PbTa$_4$C$_4$Sn in P3m1, No. 156
functional: DFT-r2SCAN
crystal density: 10.91 g cm⁻³
mean distance to the closest neighbouring atom: 2.174 Å
unit-cell parameter a: 3.566 Å
c-axis length: 15.17 Å
mean distance d$_{avg}$ of the 4 nearest atoms from the Pb site: 3.036 Å

NbSiC2 in P3m1, P3m1 order with 38% unlike pairs
functional: DFT-PBE
crystal density: 4.859 g cm⁻³
mean distance to the closest neighbouring atom: 1.968 Å
unit-cell parameter a: 3.221 Å
c-axis length: 22.06 Å

hafnium tantalum nitride Hf$_2$Ta$_5$N$_7$ in C2/m, No. 12
functional: DFT-PBE
crystal density: 14.59 g cm⁻³
mean distance to the closest neighbouring atom: 2.198 Å
unit-cell parameter a: 10.49 Å
b: 3.128 Å
c-axis length: 9.482 Å
∠(a, c) of the conventional cell: 96.06 deg

Cu$_2$ClI in Amm2, No. 38
functional: rev-vdW-DF2
crystal density: 5.810 g cm⁻³
mean distance to the closest neighbouring atom: 2.508 Å
unit-cell parameter a: 3.875 Å
b: 3.930 Å
c-axis length: 10.86 Å
Cu-site bond distance averaged over the first neighbor shell: 2.876 Å

lithium tin antimonide LiSnSb in Cmc2$_1$, No. 36
functional: DFT-PBEsol
crystal density: 5.617 g cm⁻³
mean distance to the closest neighbouring atom: 2.946 Å
unit-cell parameter a: 4.267 Å
b: 10.48 Å
c-axis length: 6.541 Å
mean distance d$_{avg}$ of the 7 nearest atoms from the Sn site: 3.084 Å

tin(IV) oxide (SnO$_2$) in P3$_2$21, No. 154
functional: DFT-PBEsol
crystal density: 5.004 g cm⁻³
mean distance to the closest neighbouring atom: 1.954 Å
unit-cell parameter a: 5.259 Å
c-axis length: 6.264 Å
mean distance d$_{avg}$ of the 4 nearest atoms from the Sn site: 1.960 Å
expt.: SnO2 (cassiterite, P42/mnm): density = 6.99 g/cm³ (gem-quality mineral)

CoNiSn$_2$ intermetallic in Pnnm, No. 58
functional: DFT-PBEsol
crystal density: 8.882 g cm⁻³
mean distance to the closest neighbouring atom: 2.556 Å
unit-cell parameter a: 5.093 Å
b: 6.771 Å
c-axis length: 3.850 Å
mean distance d$_{avg}$ of the 8 nearest atoms from the Sn site: 2.776 Å

alpha-molybdic oxide
functional: rev-vdW-DF2
crystal density: 4.679 g cm⁻³
mean distance to the closest neighbouring atom: 1.770 Å
unit-cell parameter a: 14.14 Å
b: 3.703 Å
c-axis length: 3.902 Å
min. NN distance for Mo: 1.684 Å
expt.: density = 4.709 g/cm³ (orthorhombic layer structure, Pbnm, 298 K, from lattice parameters), a = 13.855, b = 3.696, c = 3.963 Å (diffraction, on the paper's own axes)

MgCd$_3$S$_3$Se in Pm, No. 6
functional: DFT-PBE
crystal density: 4.243 g cm⁻³
mean distance to the closest neighbouring atom: 2.540 Å
unit-cell parameter a: 6.857 Å
b: 4.209 Å
c-axis length: 7.277 Å
∠(a, c) of the conventional cell: 90.00 deg

inverse Heusler Fe$_2$NiSi
functional: DFT-PBEsol
crystal density: 7.645 g cm⁻³
mean distance to the closest neighbouring atom: 2.410 Å
unit-cell parameter a: 5.566 Å
mean distance d$_{avg}$ of the 12 nearest atoms from the Fe site: 2.534 Å
expt.: a = 5.671 Å (inverse Heusler, Hg2CuTi type, XRD refinement)

rutile-type zirconium oxide
functional: DFT-PBE
crystal density: 5.222 g cm⁻³
mean distance to the closest neighbouring atom: 2.115 Å
unit-cell parameter a: 4.900 Å
c-axis length: 3.264 Å
mean distance d$_{avg}$ of the 6 nearest atoms from the Zr site: 2.117 Å
expt.: ZrO2 (monoclinic, P21/c): density = 5.82 g/cm³

CsCl-type AlRu
functional: DFT-PBEsol
crystal density: 8.031 g cm⁻³
mean distance to the closest neighbouring atom: 2.581 Å
unit-cell parameter a: 2.980 Å
mean distance d$_{avg}$ of the 8 nearest atoms from the Al site: 2.581 Å
expt.: density = 7.87 g/cm³ (CsCl type (B2), theoretical density), a = 2.992 Å (quoted from Fleischer et al.)

HfSi$_3$C$_2$Ge$_2$ in P3m1, No. 156
functional: rVV10
crystal density: 5.756 g cm⁻³
mean distance to the closest neighbouring atom: 2.133 Å
unit-cell parameter a: 3.244 Å
c-axis length: 13.68 Å
Hf-site bond distance averaged over the first neighbor shell: 2.246 Å

tantalum aluminum carbide Ta$_2$Al$_3$C$_4$ in P6$_3$/mmc, No. 194
functional: DFT-PBE
crystal density: 8.018 g cm⁻³
mean distance to the closest neighbouring atom: 2.060 Å
unit-cell parameter a: 3.294 Å
c-axis length: 21.63 Å
mean distance d$_{avg}$ of the 6 nearest atoms from the Ta site: 2.332 Å

In$_2$Al$_2$PBi$_3$ in Pmm2, No. 25
functional: DFT-PBEsol
crystal density: 6.236 g cm⁻³
mean distance to the closest neighbouring atom: 2.620 Å
unit-cell parameter a: 4.472 Å
b: 8.916 Å
c-axis length: 6.289 Å
mean distance d$_{avg}$ of the 4 nearest atoms from the Bi site: 2.814 Å

scandium orthotantalate (ScTaO$_4$) in P$\bar{4}$m2, No. 115
functional: DFT (LDA)
crystal density: 7.908 g cm⁻³
mean distance to the closest neighbouring atom: 2.008 Å
unit-cell parameter a: 3.462 Å
c-axis length: 5.079 Å
mean distance d$_{avg}$ of the 4 nearest atoms from the Sc site: 2.042 Å

TlAlBi2 in P4/mmm
functional: DFT-PBEsol
crystal density: 9.792 g cm⁻³
mean distance to the closest neighbouring atom: 3.339 Å
unit-cell parameter a: 4.721 Å
c-axis length: 4.940 Å
mean distance d$_{avg}$ of the 12 nearest atoms from the Al site: 3.391 Å

TiSi3O8 in R-3m, R-3m order with 50% unlike pairs
functional: DFT-PBEsol
crystal density: 1.918 g cm⁻³
mean distance to the closest neighbouring atom: 1.630 Å
unit-cell parameter a: 5.381 Å
c-axis length: 53.89 Å

SnS2 in P42/mnm
functional: DFT-PBEsol
crystal density: 4.352 g cm⁻³
mean distance to the closest neighbouring atom: 2.514 Å
unit-cell parameter a: 6.079 Å
c-axis length: 3.775 Å
mean distance d$_{avg}$ of the 3 nearest atoms from the S site: 2.555 Å
expt.: SnS2 (hexagonal, P-3m1): density = 4.51 g/cm³

TiMoN2 in P-3m1, P-3m1 order with 25% unlike pairs
functional: DFT-PBEsol
crystal density: 7.429 g cm⁻³
mean distance to the closest neighbouring atom: 2.127 Å

SnTiSe$_3$Te in P2$_1$/m, No. 11
functional: rev-vdW-DF2
crystal density: 5.742 g cm⁻³
mean distance to the closest neighbouring atom: 2.661 Å
unit-cell parameter a: 6.582 Å
b: 3.726 Å
c-axis length: 12.53 Å
∠(a, c) of the conventional cell: 90.86 deg

In2O3 in C2/m
functional: DFT-r2SCAN
crystal density: 7.531 g cm⁻³
mean distance to the closest neighbouring atom: 2.135 Å
unit-cell parameter a: 13.68 Å
b: 3.301 Å
c-axis length: 8.299 Å
∠(a, c) of the conventional cell: 101.5 deg
expt.: In2O3 (phase not stated): density = 7.179 g/cm³ (cubic)

Ge$_2$Sc$_2$S$_2$Te$_3$ in Cm, No. 8
functional: DFT-r2SCAN
crystal density: 4.775 g cm⁻³
mean distance to the closest neighbouring atom: 2.621 Å
unit-cell parameter a: 12.80 Å
b: 5.721 Å
c-axis length: 9.037 Å
∠(a, c) of the conventional cell: 134.2 deg

PtCuAl4 in I422
functional: DFT (LDA)
crystal density: 6.777 g cm⁻³
mean distance to the closest neighbouring atom: 2.546 Å
unit-cell parameter a: 6.049 Å
c-axis length: 4.909 Å
mean distance d$_{avg}$ of the 10 nearest atoms from the Pt site: 2.564 Å